Calculated properties

Formula & Symmetry & Case & experimental value & Functional & Remark & Result \\
\hline
La5O7S6V3 & Pmmn & - & - & DFT (r2SCAN) & - & elongation of the Wulff shape 1.288; equilibrium crystal shape (ECS) flatness 1.02; fraction of the Wulff shape covered by the predominant {hkl} family 25 %; mean specific surface energy of the Wulff polyhedron 0.81 J m⁻²; E_form (5 nm NP) -2.691 eV per atom; sphericity of the Wulff shape 0.94 \\
LiCrMo2O8 & P-1 & - & - & r2SCAN+U & - & bulk modulus B 62 GPa \\
Ir2La6Pt(10-11) slab & P-31m & - & - & DFT (PBEsol) & - & surface energy γ 0.81 J m⁻² \\
Al9BaNi2(11-21) slab & P6/mmm & nonmagnetic calculation & - & DFT (r2SCAN) & - & surface energy γ 1.07 J m⁻² \\
Al8In3Sb12W(2-11) slab & P1 & - & - & r2SCAN+rVV10 & - & surface energy γ 0.72 J m⁻² \\
Ta2CuGa3 & P63/mmc & - & - & DFT (r2SCAN) & - & V/N 14.6 A^3/atom \\
Ho2PbPd2(201) slab & P4/mbm & - & - & DFT (r2SCAN) & - & workfunction 3.64 eV \\
Ca7O48Si8SnTe8 & P312 & - & - & r2SCANh & - & V/N 11.9 A^3/atom \\
TiBe16Si15As32 & I-4 & - & - & r2SCANh & - & net magnetization 0.00 μB/atom \\
AlPd4Si(010) slab & Pmc21 & - & - & DFT (r2SCAN) & - & surface energy γ 1.52 J m⁻² \\
Cu2GeS2Te & Imm2 & - & - & DD-r2SCANH with spin-orbit coupling & - & calculated bandgap energy 0.88 eV \\
Ca2O3Zn & Cmc21 & - & - & hybrid DFT (HSE06) & - & calculated min. direct gap 4.20 eV \\
Cu5Ge2S7 & C2 & - & - & hybrid DFT (HSE06) & - & V/N 18.4 A^3/atom \\
CaOTi3 & Cmcm & - & - & DFT (r2SCAN) & the magnetic order is undecided & net magnetization 0.04 μB/atom \\
NdB & Cmcm & - & - & r2SCAN+D4 & 4f moments left out & net magnetization 0.00 μB/atom \\
Nb4FeSi & P4/mcc & - & - & DFT (r2SCAN) & - & net magnetization 0.00 μB/atom \\
Pd2Te3 & R-3m & - & - & r2SCAN+rVV10 & - & V/N 23.6 A^3/atom \\
yavapaiite-type BaMoO8P2 & - & - & ordered moment = 1.42 μB (for Mo, with a calculated covalent form factor, at 1.5 K, by neutron diffraction, on a powder) & DFT (r2SCAN) & - & maximum local magnetic moment 1.06 μ_B; saturation magnetization 0.00 T; energy by which FM order is favored over the best competing order -5 meV per magnetic atom \\
CGe3Nb5(21-32) slab & P63/mcm & - & - & DFT (r2SCAN) & - & workfunction 4.16 eV \\
ThFeAl4 & Cmcm & - & - & DFT (r2SCAN) & - & net magnetization 0.00 μB/atom \\
S2TeY2 & Immm & - & - & r2SCAN+rVV10 & - & modulus of rigidity (G) 25 GPa; E-modulus 65 GPa \\
B2 AuZn(110) slab & Pm-3m & - & - & BEEF-vdW, on RPBE's structures & - & BEEF-vdW adsorption energy of OH -0.04 eV; BEEF-vdW chlorine adsorption energy E_ads -0.72 eV; chlorine adsorption energy minus OH adsorption energy calculated with the BEEF-vdW functional -0.68 eV \\
Ga4NaPt2 & Pnma & - & - & DFT (r2SCAN) & - & heat of formation -0.56 eV per atom \\
CuHfLiSe3 & Pnma & - & - & DFT (r2SCAN) & - & heat of formation -1.19 eV per atom \\
GeP4Rb2Zn3 & C222 & - & - & r2SCAN+rVV10 & - & heat of formation -0.40 eV per atom \\
Ni3RhGe4 & P21/m & - & - & DFT (r2SCAN) & - & bulk modulus B 157 GPa \\
Bi2Pt3Sn & Cmcm & - & - & r2SCAN+rVV10 & - & theoretical density 14.22 g/cm³; energy relative to competing phases 15 meV per atom; E_coh 4.86 eV per atom; density of states at the Fermi energy 0.41 per eV per atom \\
Co3Mn5 & P4/mmm & - & - & DFT (r2SCAN) & - & V/N 12.2 A^3/atom \\
BaFe4O8Sr(0001) slab & P-31m & - & - & r2SCAN+U & - & ionisation energy 3.51 eV \\
KMn2N2(001) slab & I4/mmm & - & - & RPBE & - & ΔE_H2O* (RPBE) -0.52 eV \\
La3OTi & Pm-3m & - & - & DFT (PBEsol) & - & V/N 24.5 A^3/atom \\
La2O6SnSr & R-3 & - & - & r2SCAN+U ΔSCF, scaled to measurement & - & est. first 4f-to-5d transition energy of Ce(III) in absorption 3.65 eV \\